Task: estimate the DFT-PBEsol result for Sc2TiS4 [Cmmm, orthorhombic].
Answer: calculated band gap 0.0 eV

Task: estimate the OFR2 result for Mg2Pd3Sb [P-3m1].
Answer: volume 16 Å³/atom

Task: estimate the optB86b-vdW result for Cd5S3Se2 [I-4m2, tetragonal] (+2% strain applied along the [001] axis).
Answer: calculated band gap 0.6 eV

Q: What does DFT-r2SCAN give for CrCuTe4 [P2/m, monoclinic] (+3% (100) biaxial strain, out-of-plane dimension fixed)?
A: The mean distance to the nearest neighbour is 2.690 Å, the shortest distance from Cu to its first shell of neighbours is 2.601 Å and the longest distance from Cu to its first shell of neighbours is 2.601 Å.

Task: estimate the mBEEF result for RbSr2TaO5 [Immm].
Answer: formation energy -3.0 eV/atom

Q: What does DFT-PBEsol give for Cu3NbSe3Te [R3m]?
A: The formation energy is -0.4 eV/atom.

Q: What does PET-OMAD-S (machine-learned potential) give for Sc2YAl2N5 [R3m, rhombohedral]?
A: The elastic constant C44 is 135.9 GPa, the Poisson's ratio (Hill average) is 0.206, the longitudinal speed of sound in a polycrystal is 9.159 km/s, the transverse speed of sound in a polycrystal is 5.570 km/s and the elastic Debye temperature is 834.0 K.

Q: What does DFT-r2SCAN give for Al8P4As3Sb [P3m1, trigonal] (-0.75% strain applied along the [11-20] axis)?
A: The energy relative to the unstrained cell is 0.487 meV/atom and the uniaxial stress, positive in tension is -0.931 GPa.

Task: estimate the r2SCAN+D3(BJ) result for CuCdHgAs2O8 [P1, triclinic].
Answer: formation energy -1.2 eV/atom

Task: estimate the DFT-HSE06 result for CaTl2Br4 [C2/m, monoclinic].
Answer: lattice constant a 14.62 Å, lattice constant b 4.308 Å, lattice constant c 9.249 Å, density 4.985 g/cm³, mean distance to the nearest neighbour 3.007 Å and β of the conventional cell 118.5 °

Task: estimate the MS2 result for La6As2PSb3 [C2/m, monoclinic].
Answer: density of states within about 0.4 eV of the Fermi level 0.181 states/eV per atom

Q: What does PET-OMAD-S (machine-learned potential) give for Cd3Sn3BiAs2Sb3 [Cm]?
A: The volume is 32 Å³/atom.

Task: estimate the DFT-r2SCAN result for Al2PSb [R3m, rhombohedral] ((0001) plane strained biaxially by -1.2%).
Answer: energy relative to the unstrained cell 3.423 meV/atom and mean in-plane stress, positive in tension -1.874 GPa

Task: estimate the DFT-HSE06 result for ZrPdCuSn [F-43m, cubic].
Answer: elastic constant C44 68.73 GPa and Poisson's ratio (Hill average) 0.377

In experiments on CdS (F-43m), the highest zone-centre phonon is 246 cm⁻¹ (film, 4.1 nm, 100 K, in situ resonant Raman).
Task: estimate the DFT-HSE06 result for cadmium(II) sulfide [I4/m, tetragonal] (remark: without LO-TO splitting).
Answer: highest zone-center phonon 337 cm-1

Task: estimate the rVV10 result for HfSn2S4Se2 [P-3m1, trigonal].
Answer: formation energy -0.8 eV/atom

Q: What does DFT-PBEsol give for Mg3AlGaS6 [R3m]?
A: The hole mass (harmonic mean over directions) is 0.817 m_e, the shear modulus (Hill average) is 14.78 GPa, the Young's modulus (Hill average) is 41.31 GPa, the elastic constant C11 is 86.91 GPa and the elastic constant C12 is 52.04 GPa.

As measured, unstrained Hf2Ge (I4/mcm) has a band gap of 0 eV (metallic, no gap).
Task: estimate the DFT-r2SCAN result for Hf2Ge [I4/mcm] (-3% biaxial strain in the (001) plane).
Answer: calculated band gap 0.0 eV

Task: estimate the BEEF-vdW result for Co4S3OCl4 [P3m1, trigonal] (with the lattice vectors of Ir4S3OCl4) (remark: doubtful: it relaxed to a cell whose proportions differ from the given one's by over 8%).
Answer: largest spin moment on one atom 0.017 μB

Task: estimate the DFT-PBEsol result for Sr2IrCuN2 [Pmmm] (remark: without LO-TO splitting).
Answer: highest zone-center phonon 871 cm-1

Task: estimate the DFT-r2SCAN result for Y2C3N6 [C2/m, monoclinic].
Answer: electron effective mass 0.80 m_e

Task: estimate the DFT-r2SCAN result for La4BiAsSb2 [P2/m].
Answer: density of states within about 0.2 eV of the Fermi level 0.069 states/eV per atom

Task: estimate the optPBE-vdW result for KLiTa2O6 [Fm-3m, cubic].
Answer: electron effective mass 0.42 m_e

Task: estimate the MACE-MPA-0 (machine-learned potential) result for RbInSnBr6 [P312, trigonal].
Answer: lowest optical phonon at the zone centre (negative if imaginary) 10.69 cm⁻¹